| formula | case | measured | functional | volume [Å³ per atom] |
|---|---|---|---|---|
| rock-salt NaI | biaxial ε_∥ = +2.4%, (110) plane | unstrained NaI (Fm-3m): volume = 33.90 Å³/atom (diffraction) | PBEsol | 33.6 |